Calculated properties

Ni3Fe (C2/m), +1% biaxial strain in the (001) plane; GGA-PBE; lattice parameter along the a axis 8.385 angstrom; lattice constant b 2.524 angstrom; length of lattice vector c 4.316 angstrom; theoretical density 8.580 g/cm3; ⟨d_NN⟩ 2.494 angstrom; smallest first-neighbour distance of iron 2.500 angstrom
NbSe2 (P6_3/mmc); PBE+D3(BJ); lattice parameter along the a axis 3.424 angstrom; length of lattice vector c 12.16 angstrom; theoretical density 6.746 g/cm3; ⟨d_NN⟩ 2.593 angstrom [experiment: a = 3.449, c = 12.54 Å (2H, single crystal), density = 6.3 g/cm³]
Pb2ZrSnO6 (I4/m), at 16 GPa; GGA-PBEsol; lattice parameter along the a axis 5.570 angstrom; length of lattice vector c 8.136 angstrom; theoretical density 9.478 g/cm3; ⟨d_NN⟩ 2.120 angstrom; smallest first-neighbour distance of oxygen 2.008 angstrom; longest O–neighbour distance in the first coordination sphere 2.044 angstrom
Ga4Al2P5As (Cm); GGA-PBEsol; lattice parameter along the a axis 14.39 angstrom; lattice constant b 3.868 angstrom; length of lattice vector c 9.241 angstrom; theoretical density 3.778 g/cm3; ⟨d_NN⟩ 2.363 angstrom; lattice parameter β (conventional cell) 105.9 deg
Pd4Se (P-42_1c), -0.5% (001) biaxial strain; r²SCAN; lattice parameter along the a axis 5.251 angstrom; length of lattice vector c 5.738 angstrom; theoretical density 10.59 g/cm3; ⟨d_NN⟩ 2.465 angstrom; smallest first-neighbour distance of palladium 2.465 angstrom; longest Pd–neighbour distance in the first coordination sphere 3.119 angstrom [experiment: unstrained Pd4Se (P-421c): a = 5.23, c = 5.643 Å, density = 10.74 g/cm³ (pycnometry)]
Si2CGe (Cm), +1.2% (010) biaxial strain; GGA-PBEsol; lattice parameter along the a axis 18.76 angstrom; lattice constant b 3.335 angstrom; length of lattice vector c 6.067 angstrom; theoretical density 3.901 g/cm3; ⟨d_NN⟩ 2.052 angstrom; smallest first-neighbour distance of carbon 1.892 angstrom
MnFe2 (Cmme), +1.6% biaxial strain in the (100) plane; GGA-PBEsol; lattice parameter along the a axis 2.721 angstrom; lattice constant b 3.984 angstrom; length of lattice vector c 12.06 angstrom; theoretical density 8.467 g/cm3; ⟨d_NN⟩ 2.400 angstrom; smallest first-neighbour distance of iron 2.412 angstrom
MgZn2O3 (P3m1), P3m1 atomic arrangement with 33% mixed pairs; GGA-PBE; lattice parameter along the a axis 3.291 angstrom; length of lattice vector c 15.71 angstrom; theoretical density 4.576 g/cm3; ⟨d_NN⟩ 1.996 angstrom
GeSiCSn (P3m1), at 3 GPa; rev-vdW-DF2; lattice parameter along the a axis 3.313 angstrom; length of lattice vector c 14.92 angstrom; theoretical density 5.420 g/cm3; ⟨d_NN⟩ 2.161 angstrom; smallest first-neighbour distance of carbon 1.888 angstrom; longest C–neighbour distance in the first coordination sphere 2.090 angstrom
CsSb2Se4 (P-1), +1% biaxial strain in the (001) plane; GGA-PBEsol; lattice parameter along the a axis 6.525 angstrom; lattice constant b 7.162 angstrom; length of lattice vector c 9.582 angstrom; theoretical density 5.434 g/cm3; ⟨d_NN⟩ 2.715 angstrom; smallest first-neighbour distance of cesium 3.570 angstrom
Eu5Ni6Pb4Sn14 (F-43m); PBE+U; lattice parameter along the a axis 14.22 angstrom
TiVGe2Si2 (F222), [100] axis strained uniaxially by +1.6%; GGA-PBE; lattice parameter along the a axis 4.905 angstrom; lattice constant b 8.335 angstrom; length of lattice vector c 8.569 angstrom; theoretical density 5.693 g/cm3; ⟨d_NN⟩ 2.560 angstrom; smallest first-neighbour distance of silicon 2.556 angstrom
InGa3O6 (Cm), +0.8% uniaxial strain along [001]; GGA-PBE; lattice parameter along the a axis 12.76 angstrom; lattice constant b 3.177 angstrom; length of lattice vector c 6.058 angstrom; theoretical density 5.835 g/cm3; ⟨d_NN⟩ 1.913 angstrom; smallest first-neighbour distance of oxygen 1.847 angstrom
Cd2Hg2S3Se (P3m1); GGA-PBE; lattice parameter along the a axis 4.264 angstrom; length of lattice vector c 13.91 angstrom; theoretical density 6.072 g/cm3; ⟨d_NN⟩ 2.593 angstrom; smallest first-neighbour distance of mercury 2.600 angstrom; longest Hg–neighbour distance in the first coordination sphere 2.711 angstrom
monoclinic BaBiO3 (C2/m); r²SCAN; lattice parameter along the a axis 10.65 angstrom; lattice constant b 6.156 angstrom; length of lattice vector c 6.214 angstrom; theoretical density 7.880 g/cm3; ⟨d_NN⟩ 2.262 angstrom; lattice parameter β (conventional cell) 125.3 deg [experiment: a = 4.354 Å (perovskite, pseudo-cubic cell parameter of monoclinic crystal, powder x-ray diffraction, on the paper's own axes); BaBiO3 (orthorhombic): density = 7.88 g/cm³]
ScTaO4 (Pc); DFT-LDA; lattice parameter along the a axis 4.953 angstrom; lattice constant b 5.031 angstrom; length of lattice vector c 5.079 angstrom; theoretical density 7.707 g/cm3; ⟨d_NN⟩ 1.982 angstrom; lattice parameter β (conventional cell) 99.29 deg
Pb6CdZnSe8 (P2/m), -1.5% (001) biaxial strain; GGA-PBE; lattice parameter along the a axis 7.226 angstrom; lattice constant b 4.284 angstrom; length of lattice vector c 14.41 angstrom; theoretical density 7.767 g/cm3; ⟨d_NN⟩ 2.889 angstrom; smallest first-neighbour distance of zinc 2.562 angstrom
AlIn3O6 (R3); GGA-PBE; lattice parameter along the a axis 5.392 angstrom; length of lattice vector c 14.26 angstrom; theoretical density 6.485 g/cm3; ⟨d_NN⟩ 2.017 angstrom; smallest first-neighbour distance of indium 2.131 angstrom; longest In–neighbour distance in the first coordination sphere 2.309 angstrom
YSc3InN5 (Cm), -1.5% (010) biaxial strain; GGA-PBEsol; lattice parameter along the a axis 10.62 angstrom; lattice constant b 3.283 angstrom; length of lattice vector c 7.810 angstrom; theoretical density 5.729 g/cm3; ⟨d_NN⟩ 2.224 angstrom; smallest first-neighbour distance of indium 2.228 angstrom
La2Co3 (Cmce), [001] axis strained uniaxially by +2.4%; GGA-PBEsol; lattice parameter along the a axis 4.670 angstrom; lattice constant b 10.00 angstrom; length of lattice vector c 7.766 angstrom; theoretical density 8.324 g/cm3; ⟨d_NN⟩ 2.567 angstrom; smallest first-neighbour distance of cobalt 2.335 angstrom [experiment: La2Co3 (Cmce): a = 4.853, b = 10.35, c = 7.801 Å (diffraction, on the paper's own axes)]
cubic LaCoO3 (Pm-3m); GGA-PBEsol; lattice parameter along the a axis 3.777 angstrom; theoretical density 7.575 g/cm3; ⟨d_NN⟩ 2.045 angstrom; smallest first-neighbour distance of cobalt 1.889 angstrom; longest Co–neighbour distance in the first coordination sphere 1.889 angstrom [experiment: a = 3.82 Å (diffraction); LaCoO3 (R-3c): density = 7280 kg/m³ (298 K, from lattice constants)]
InGa4AlN6 (Cm); GGA-PBEsol; lattice parameter along the a axis 16.84 angstrom; lattice constant b 3.221 angstrom; length of lattice vector c 5.241 angstrom; theoretical density 5.897 g/cm3; ⟨d_NN⟩ 1.941 angstrom; lattice parameter β (conventional cell) 90.08 deg
rutile CrO2 (P4_2/mnm), [001] axis strained uniaxially by +0.5%; GGA-PBEsol; lattice parameter along the a axis 4.389 angstrom; length of lattice vector c 2.904 angstrom; theoretical density 4.985 g/cm3; ⟨d_NN⟩ 1.884 angstrom; smallest first-neighbour distance of oxygen 1.884 angstrom; longest O–neighbour distance in the first coordination sphere 1.896 angstrom [experiment: unstrained CrO2 (rutile, P42/mnm): density = 4.89 g/cm³ (X-ray density); unstrained CrO2 (tetragonal, P42/mnm): a = 4.41, c = 2.91 Å]
Ni4AgCuSn2 (R-3m), [0001] axis strained uniaxially by +1.5%; GGA-PBEsol; lattice parameter along the a axis 4.214 angstrom; length of lattice vector c 21.16 angstrom; theoretical density 9.851 g/cm3; ⟨d_NN⟩ 2.552 angstrom; smallest first-neighbour distance of tin 2.550 angstrom; longest Sn–neighbour distance in the first coordination sphere 3.011 angstrom
BCT-ZnO; r²SCAN; lattice parameter along the a axis 5.513 angstrom; length of lattice vector c 3.249 angstrom; theoretical density 5.474 g/cm3; ⟨d_NN⟩ 1.939 angstrom [experiment: ZnO (zincite, P63mc): density = 5.6 g/cm³]
Au2PbP2 (Cmcm); GGA-PBEsol; lattice parameter along the a axis 3.231 angstrom; lattice constant b 11.39 angstrom; length of lattice vector c 11.20 angstrom; theoretical density 10.68 g/cm3; ⟨d_NN⟩ 2.389 angstrom; smallest first-neighbour distance of lead 2.886 angstrom [experiment: a = 3.236, b = 11.371, c = 11.218 Å (diffraction, on the paper's own axes)]
HfSi3O8 (P2), -0.75% (001) biaxial strain; GGA-PBE; lattice parameter along the a axis 4.368 angstrom; lattice constant b 5.109 angstrom; length of lattice vector c 4.766 angstrom; theoretical density 6.118 g/cm3; ⟨d_NN⟩ 1.787 angstrom; smallest first-neighbour distance of oxygen 1.717 angstrom
Nb2CO (P-6m2); GGA-PBE; lattice parameter along the a axis 2.987 angstrom; length of lattice vector c 5.886 angstrom; theoretical density 7.807 g/cm3; ⟨d_NN⟩ 2.251 angstrom
TiSi6C7 (R3m); GGA-PBEsol; lattice parameter along the a axis 3.104 angstrom; length of lattice vector c 53.84 angstrom; theoretical density 3.332 g/cm3; ⟨d_NN⟩ 1.897 angstrom; smallest first-neighbour distance of carbon 1.878 angstrom; longest C–neighbour distance in the first coordination sphere 2.056 angstrom
Ag3ClBr2 (P-3m1); GGA-PBE; lattice parameter along the a axis 4.083 angstrom; length of lattice vector c 9.957 angstrom; theoretical density 5.994 g/cm3; ⟨d_NN⟩ 2.870 angstrom
PtNi3GeSi3 (Pm); GGA-PBE; lattice parameter along the a axis 5.341 angstrom; lattice constant b 3.447 angstrom; length of lattice vector c 5.836 angstrom; theoretical density 8.161 g/cm3; ⟨d_NN⟩ 2.342 angstrom; lattice parameter β (conventional cell) 90.33 deg
GdGaO3 (R3c); GGA-PBE; lattice parameter along the a axis 5.502 angstrom; length of lattice vector c 13.47 angstrom; theoretical density 7.761 g/cm3; ⟨d_NN⟩ 2.035 angstrom